Computed values

We ran r2SCAN meta-GGA on NaIrF6 [R-3, #148] (remark: doubtful: the run may have ended in a false, metastable or unconverged electronic or spin state; without LO-TO splitting) and found that its top zone-centre optical mode is 669 cm^-1.

When MgGa4As4Se [R3m, #160] is calculated with PBEsol+D3(BJ), the formation energy is -0.42 eV per atom.

When MoSi2-type Au2Al (+3% (110) biaxial strain, out-of-plane dimension fixed) is calculated with DFT (PBEsol), the theoretical bandgap energy is 0.00 eV. When unstrained Au2Al (phase not stated) is measured, the band gap is 0 eV (metallic, no gap).

We ran DFT-LDA on NaIn2GaCl4 [P2/m, #10] and found that its theoretical smallest direct gap is 0.659 eV.

When YZrSb [P4/nmm, #129] is calculated with r2SCAN meta-GGA, the theoretical bandgap energy is 0.00 eV.

We ran HISS+SOC on LaRu2SiAs [I4mm, #107] (pressure: 2 GPa) and found that its volume per atom is 17.5 A^3/atom.

When Cs3Au2Br [Immm, #71] (pressure: 1 GPa) is calculated with PET-OMat-S (machine-learned potential) (remark: without LO-TO splitting), the top zone-centre optical mode is 82 cm^-1.

When α-WSnO4 ((100)-plane biaxial strain: +2.25%) is calculated with DFT (PBEsol), the ΔE vs. the undeformed cell is 7.239 meV/atom and the average in-plane stress (tensile positive) is 3.627 GPa.

When ordered Mg0.5Cd0.5Sc [Fm-3m, #225] (with the lattice vectors of MgSc2In) is calculated with DFT (PBEsol), the λ is 0.205 and the electron mean free path at room temperature is 4.720 nm.

When TaAsO5 [P4/nmm] (-2.4% uniaxial strain along [110]) is calculated with DFT (PBEsol), the frequency of the lowest Γ-point optical mode (negative values denote imaginary frequencies) is -81.55 cm^-1, the average electronic part of the relative permittivity is 4.357 and the long-wavelength index of refraction (isotropic average) is 2.087.

We ran HSE06+D3(BJ) on InGaS2Se [Cmc21, #36] (ε_[010] = -2.25%, uniaxial) and found that its theoretical bandgap energy is 2.35 eV.

When Sc6S2Se2Te5 [C2/m, #12] is calculated with r2SCAN+D3(BJ), the volume per atom is 27.1 A^3/atom.

We ran r2SCAN+D4 on K2InGaH4 [Amm2] and found that its theoretical smallest direct gap is 1.352 eV.

We ran HSE06+D3 on Mg2Al2S2Se3 [P-3m1, #164] (ε_[1-100] = -3%, uniaxial) and found that its volume per atom is 21.6 A^3/atom.

We ran HSE06 hybrid DFT on MgHg4STe4 [I-4m2, #119] and found that its theoretical bandgap energy is 0.50 eV.

We ran DFT-LDA on zinc-blende MgSe [F-43m] (at 1.5 GPa) and found that its bulk modulus K is 57 GPa. Experiment gives MgSe (Fm-3m) a bulk modulus of 62.8 GPa (powder, energy-dispersive X-ray diffraction under pressure).

When PtNi [R-3m] (-0.5% biaxial strain in the (11-20) plane) is calculated with optB86b-vdW, the electronic density of states near the Fermi level (within about 0.2 eV) is 1.497 states/eV per atom, the average Fermi velocity is 3.246 10⁵ m/s, the electron spin polarization in an energy window around EF is -62.30 % and the highest spin moment of any atom is 0.746 μ_B. Measurements on unstrained Ni0.5Pt0.5 (alloy, Fm-3m) find an ordered moment of 0.28 μB (for Ni, magnetic diffuse neutron scattering).

When Na2InSbI3Br3 [P1, #1] is calculated with DFT (PBEsol) (remark: doubtful), the electron band mass is 0.56 m₀.

We ran r2SCAN meta-GGA on Al3W2Mo [P2/m] and found that its electronic density of states near the Fermi level (within about 0.2 eV) is 0.534 states/eV per atom.

We ran DFT (PBEsol) on MgCdSn2P2As2 [P1] (+1.5% uniaxial strain along [100]) and found that its frequency of the lowest Γ-point optical mode (negative values denote imaginary frequencies) is 55.20 cm^-1.

We ran BEEF-vdW on Hg2Zn3Se4Te [R3m, #160] and found that its volume per atom is 28.3 A^3/atom.

We ran DFT (PBEsol) on SrLuCuSe3 [Cmcm, #63] and found that its theoretical bandgap energy is 0.92 eV.

We ran HSE06 hybrid DFT on La4Cu3Zn [P4/mmm, #123] (pressure: 8 GPa) (remark: without LO-TO splitting) and found that its top zone-centre optical mode is 148 cm^-1.

When Cu2CdSiS2Te2 [Fmm2] (at 2 GPa) is calculated with MACE-MPA-0 (machine-learned potential), the frequency of the lowest Γ-point optical mode (negative values denote imaginary frequencies) is 43.70 cm^-1.

When Cd3HgS3Te [R3m, #160] is calculated with HSE06 hybrid DFT (remark: without LO-TO splitting), the top zone-centre optical mode is 264 cm^-1.

When CrWCl6 [R-3] is calculated with DFT (PBEsol) (remark: not the ground state), the electronic density of states near the Fermi level (within about 0.4 eV) is 0.631 states/eV per atom, the electron spin polarization in an energy window around EF is -24.81 % and the highest spin moment of any atom is 2.848 μ_B.

When AlSb [F-43m] (-2.4% biaxial strain in the (001) plane) is calculated with r2SCAN meta-GGA, the crystal density is 4.291 g/cc, the average nearest-neighbor distance is 2.655 angstrom, the shortest bond length from Sb to its first coordination sphere is 2.655 angstrom, the distance from Sb to its farthest first-shell neighbor is 2.655 angstrom and the strain perpendicular to the (001) plane is 2.233 %. Measurements on unstrained AlSb (cubic, F-43m) find a density of 4.26 g/cm³ (298 K).

We ran DFT (PBEsol) on BaPtCuZn [R3m, #160] and found that its elastic constant C33 is 94.69 GPa, its elastic constant C44 is 13.51 GPa, its directionally averaged bare plasma frequency is 4.104 eV, its Drude ħω_p (ab-plane component) is 4.726 eV, its Drude plasma energy ħω_p along the c axis is 2.419 eV and its directionally averaged resistivity–mean free path product is 19.06 10⁻¹⁶ Ω m².

We ran rMS-RPBEl on Y3AgO6 [P2/m] and found that its formation energy is -2.57 eV per atom.

When wurtzite InSb [P63mc] (+1.8% shear strain between [1-100] and [0001]) is calculated with PET-OMat-S (machine-learned potential), the ΔE vs. the undeformed cell is 0.635 meV/atom and the tangential stress is 0.295 GPa.

When Y2InAlN4 [P3m1, #156] is calculated with PET-OMAD-S (machine-learned potential), the Voigt–Reuss–Hill shear modulus is 30.02 GPa, the modulus of elasticity (Hill average) is 83.36 GPa, the elastic constant C11 is 174.9 GPa, the elastic constant C12 is 106.0 GPa, the elastic constant C13 is 100.2 GPa and the elastic constant C33 is 159.1 GPa.

When Ag2HgSiTe2Se2 [Pc, #7] is calculated with DFT (PBEsol), the volume per atom is 27.5 A^3/atom.